First-principles data

Ta₂Ti [P3̄m1, trigonal]; r2SCAN; formation energy from the elements: 0.05 eV atom⁻¹
BaAgPb [P-6m2]; r2SCAN; formation energy from the elements: -0.50 eV atom⁻¹
HgCa₂ [Pnma, orthorhombic]; r2SCAN+rVV10; volumetric mass density: 5.07 g/cm^3; E_hull (compound itself excluded from the hull): -15 meV/atom; cohesive energy E_c: 2.17 eV atom⁻¹; total DOS at the Fermi energy: 0.80 per eV per atom
MgSrGe [Pnma, orthorhombic]; r2SCAN (remark: without LO-TO splitting); maximum zone-center phonon frequency (no LO-TO splitting): 252 1/cm
HfNbHS4 [P63/mmc]; r2SCAN+D4; magnetic moment: 0.00 μB per atom
KInIBr3 [Cc]; r2SCAN+rVV10; cell volume per atom: 38.7 Å³/atom
MgAgSb [I-4c2], temperature: 300; Boltzmann equation in PET-MAD, on a structure that the potential relaxed and DFT didn't; average phonon linewidth-to-frequency ratio at 300 K from the Boltzmann transport equation with a machine-learned interatomic potential: 11.2 %
SrNi2Ge [Cmcm]; r2SCAN, from the optical spectrum; plasma frequency of the conduction electrons: 3.93 eV
PI₃ [R3̄, rhombohedral]; r2SCAN; electronic part of the relative permittivity (ε_el): 5.43
PtV₅ [C2/m, monoclinic]; r2SCAN; volumetric mass density: 9.29 g/cm^3; cohesive energy E_c: 5.14 eV atom⁻¹; total DOS at the Fermi energy: 0.65 per eV per atom
PdSeO₃ [C2/m, monoclinic]; HSE06; calculated minimum direct band gap: 2.19 eV
ZrCu₂SeI₄ [I4, tetragonal]; r2SCAN, of the electrons alone, at long wavelengths; birefringence δ: 0.191; refractive index: 2.889
Re2Sb4O13 [P21/c]; r2SCAN+rVV10 (remark: without LO-TO splitting); maximum zone-center phonon frequency (no LO-TO splitting): 993 1/cm
Rh₆Sc₂C [Fm3̄m, cubic]; r2SCAN; planar-surface α_s: 41 %; −ε′/ε″ (633 nm): 0.00; reflectivity at 633 nm: 50 %; daylight transmittance at a film thickness of 10 nm: 19 %; polarised reflectance contrast ΔR at 633 nm: 0 points; imaginary part of the interband dielectric function averaged over 800–2500 nm: 34.8
Ta₂HSe₄ [R3m, rhombohedral]; r2SCAN (remark: the magnetic order is undecided); maximum local moment m_max: 0.38 μB; magnetization: 0.06 T; magnitude of the spin polarisation of the Fermi-level density of states: 39 %; energetic preference for ferromagnetism over the lowest-lying alternative ordering: 0.0 meV per magnetic atom
Cd₂CaSb₂ [P3̄m1, trigonal]; r2SCAN+rVV10; cell volume per atom: 28.4 Å³/atom; vs observed: volume = 28.44 Å³/atom (diffraction)
Mg2ZnF6 [P321], temperature: 300; r2SCAN; LTC in the direction of easiest heat flow at 300 K from the phonon Boltzmann equation at the r2SCAN level: 5.37 W/m-K; isotopically pure average lattice thermal conductivity at 300 K (r2SCAN, BTE): 5.39 W/m-K; four-phonon contribution to the total scattering rate of heat-carrying phonons at 300 K (BTE, r2SCAN): 4 %; phonon mean-free-path at a normalised accumulated thermal conductivity of 0.5 at 300 K (Peierls–Boltzmann equation, r²SCAN): 38.6 nm
Ca₂BaGeF₂ [P3̄m1, trigonal]; DD-r2SCANH with spin-orbit coupling; DD-r²SCANH direct–fundamental gap difference E_g,dir − E_g: 0.00 eV
filled skutterudite Pt₄UGe₁₂; PBEsol, quasi-harmonic to first order; mean linear thermal expansivity at 300 K calculated with the PBEsol functional: 10.3 ×10⁻⁶ K⁻¹; PBEsol mean coefficient of linear thermal expansion (CLTE) between 300 and 1000 K: 10.9 ×10⁻⁶ K⁻¹; average Grüneisen parameter at 300 K (PBEsol): 1.71; thermal pressure coefficient αK_T at 300 K (PBEsol): 3.72 MPa/K
Cd₄Zr₃Sc [I4/mmm, tetragonal]; r2SCAN; volumetric mass density: 7.38 g/cm^3; E_hull (compound itself excluded from the hull): 33 meV/atom; cohesive energy E_c: 3.33 eV atom⁻¹; total DOS at the Fermi energy: 0.41 per eV per atom
OsAg₁₃O₆ [Fm3̄c, cubic]; r2SCAN; formation energy from the elements: -0.33 eV atom⁻¹
GaZn₂Te₃I [Cm, monoclinic]; r2SCAN; formation energy from the elements: -0.54 eV atom⁻¹
K3AuS3 [P42/mnm]; r2SCAN+rVV10 with independent particles and HSE06's gap; α(589 nm): 0.00 per μm
HCN [Imm2]; r2SCAN+D4; calculated minimum direct band gap: 7.42 eV
LaBa₂N₂Cl [Cm, monoclinic], NM calculation; r2SCAN+rVV10; calculated band gap: 1.05 eV
MgK₄Sb₂ [R3̄m, rhombohedral]; r2SCAN+rVV10; magnetic moment: 0.00 μB per atom
CdSb2O4 [C2/m]; r2SCAN+rVV10; electron DOS mass: 1.98 m0; lightest principal electron mass: 0.56 m0; largest principal value of the conduction-band effective mass tensor: 1.78 m0; energy of the next band above the CBM at the same k-point, relative to the CBM: 0.88 eV; hole density-of-states effective mass: 1.83 m0; smallest principal effective mass of holes: 0.59 m0
SbAsBr₆ [R3, rhombohedral]; r2SCAN+D3; electron DOS mass: 2.45 m0; lightest principal electron mass: 0.852 m0; largest principal value of the conduction-band effective mass tensor: 1.20 m0; energy of the next band above the CBM at the same k-point, relative to the CBM: 0.34 eV; hole density-of-states effective mass: 0.746 m0; smallest principal effective mass of holes: 0.707 m0
LaPbNaF₆ [P3, trigonal]; r2SCAN+rVV10; volumetric mass density: 6.28 g/cm^3; E_hull (compound itself excluded from the hull): -4 meV/atom
PbInCl3 [R3c]; r2SCAN+rVV10; cell volume per atom: 28.9 Å³/atom
Fe₁₂Sc₂P₇ [Pm, monoclinic]; r2SCAN; formation energy from the elements: -0.56 eV atom⁻¹
Ba₂TlTeO₆ [R3̄, rhombohedral]; r2SCAN; formation energy from the elements: -1.98 eV atom⁻¹